First-principles data

## In2GaPAs2 (I-4m2)
HSE06 results
calculated band gap: 0.87 eV

## WV2S2Se4 (Cm)
PBEsol+DMFT results
largest lasting moment of a d shell in the paramagnet: 0.540 μB
largest instantaneous moment of a d shell: 1.868 μB
mass enhancement of the quasiparticles: 1.440

## CdTl2SiSe4 (I-42m)
PBEsol results
mean electron effective mass: 0.36 electron masses

## In5N2As3 (Imm2)
r²SCAN results
lowest optical phonon at the zone centre (negative if imaginary): 47.16 cm⁻¹

## Nowotny–Juza LiCdAs
PET-OMAD-S (machine-learned potential) results
shear modulus (Hill average): 27.92 GPa
Young's modulus (Hill average): 70.12 GPa
elastic constant C11: 78.45 GPa
elastic constant C12: 32.52 GPa
elastic constant C44: 31.82 GPa
Poisson's ratio (Hill average): 0.256

## Zr2VN3 (Immm)
r²SCAN results
density of states within about 0.2 eV of the Fermi level: 0.287 states/eV per atom
spin polarisation near the Fermi level: 16.96 %
largest spin moment on one atom: 1.976 μB

## Ir5Ni (P4/mmm), +2% biaxial strain in the (110) plane, other dimensions held
SevenNet-0 (machine-learned potential) results
energy relative to the unstrained cell: 22.99 meV/atom
mean in-plane stress, positive in tension: 12.46 GPa

## Ca4N2HCl (R-3m)
r²SCAN results
static dielectric constant: 13.8

## Cu6SnWS8 (F-43m)
PBEsol results
formation energy: -0.43 eV per atom

## YCu4Al (F-43m), on the lattice of ScCu4Al
PBEsol results
remark: doubtful
resistivity at 300 K: 38.5 μΩ cm

## CaNi3 (R-3m)
r²SCAN results
remark: without LO-TO splitting
highest zone-center phonon frequency: 298 cm⁻¹

## ilmenite-type CdSnO3
LDA results
formation energy: -1.83 eV per atom

## MgCdZn2S4 (Cm), +1.6% biaxial strain in the (001) plane
LDA results
calculated band gap: 1.65 eV

## GeSi3 (R3m), +1.6% biaxial strain in the (0001) plane
r²SCAN results
energy relative to the unstrained cell: 6.992 meV/atom
mean in-plane stress, positive in tension: 3.355 GPa

## Cu3Sn2 (C2/m)
r²SCAN results
formation energy: 0.17 eV per atom

## Ba2Bi2O2S3 (C2/m)
r²SCAN results
lowest optical phonon at the zone centre (negative if imaginary): 37.79 cm⁻¹
mean electronic relative permittivity: 6.802
long-wavelength refractive index (mean over directions): 2.608

## ordered Mg0.4Cd0.6Te (I-4m2)
vdW-DF2 results
volume: 38.6 Å³ per atom

## ordered Cs0.5Rb0.5CuBr0.5Cl1.5 (Cm)
PBEsol results
static dielectric constant: 7.9

## InTaO4 (C2/m)
PBEsol results
lowest optical phonon at the zone centre (negative if imaginary): 67.65 cm⁻¹
mean electronic relative permittivity: 4.277
long-wavelength refractive index (mean over directions): 2.068

## Sn2HfGeAs4 (Cm)
PET-MAD-S 1.6 (machine-learned potential) results
remark: without LO-TO splitting
highest zone-center phonon frequency: 272 cm⁻¹

## YHfNbO6 (P-31c)
vdW-DF3-opt1 results
elastic constant C33: 168.3 GPa
elastic constant C44: 81.42 GPa
Poisson's ratio (Hill average): 0.296
longitudinal speed of sound in a polycrystal: 6.332 km/s
transverse speed of sound in a polycrystal: 3.407 km/s
elastic Debye temperature: 481.4 K

## Rb2Li2SnO4 (C2/m)
HSE06 results
calculated smallest direct gap: 4.583 eV

## CaSnSe2 (C2/m)
r²SCAN results
volume: 26.8 Å³ per atom

## lonsdaleite Si, +1.5% biaxial strain in the (10-10) plane
modified Tersoff (force field) results
volume: 20.5 Å³ per atom
experiment: unstrained Si (Fd-3m): volume = 20.02 Å³/atom (298 K, diffraction)